compound & symmetry & case & theory & remark & result & experimental value \\
\hline
ordered LiTa0.5Nb0.5O3 & R3 & under 4 GPa pressure & MACE-MPA-0+D3(BJ) (machine-learned potential) & - & volume 10.3 Å³/atom & - \\
CuO (copper(II) oxide) & P42/mmc & +1.5% equibiaxial strain in (001) & DFT-PBE & - & density of states within about 0.2 eV of the Fermi level 0.548 states/eV per atom; mean Fermi velocity 3.018 10⁵ m/s; energy relative to the unstrained cell 1.450 meV/atom & - \\
Al1 Ga5 N6 & P31m & - & SCAN & - & hole mass (harmonic mean over directions) 0.487 m_e & - \\
Mo1 N2 Ti1 & P-6m2 & +2% equibiaxial strain in (0001) & CHGNet 0.3.0 (machine-learned potential) & - & volume 10.2 Å³/atom & - \\
Al1 B1 P2 & P-3m1 & - & PBE+D3(BJ) & - & volume 15.0 Å³/atom & - \\
K1 La1 Nb1 O6 Ru1 & F-43m & under uniaxial strain of -1.5% in the [111] direction & SevenNet-l3i5 (machine-learned potential) & - & energy relative to the unstrained cell -1.357 meV/atom; uniaxial stress, positive in tension -2.835 GPa & - \\
In1 N3 Sc2 & Immm & +2.25% shear deformation between [100] and [010] & PET-OMAD-S (machine-learned potential) & without LO-TO splitting & top optical phonon 543 cm-1 & - \\
Cu3 Ni1 Pt2 & P-3m1 & -2% equibiaxial strain in (0001) & EAM (force field) & - & volume 12.2 Å³/atom & - \\
Al1 B1 P1 Sb1 & R3m & - & DFT-PBE & - & hole mass (harmonic mean over directions) 0.240 m_e; shear modulus (Hill average) 58.11 GPa; Young's modulus (Hill average) 142.0 GPa; elastic constant C11 172.9 GPa; elastic constant C12 42.31 GPa & - \\
Co3Ni3Cd2C2 & P4mm & +1% biaxial strain in the (110) plane & PET-OMat-S (machine-learned potential) & - & volume 11.5 Å³/atom & - \\
ordered WSe1.75Te0.25 & Pm & -1.6% equibiaxial strain in (001) & r2SCAN+D3(BJ) & - & longest distance from Te to its first shell of neighbours 2.698 Å; strain normal to the (001) plane 0.713 % & - \\
2H-SiC & P63mc & +2% biaxial strain in the (11-20) plane & DFT-PBEsol & - & volume 10.8 Å³/atom & unstrained SiC (P63mc): volume = 10.34 Å³/atom (diffraction) \\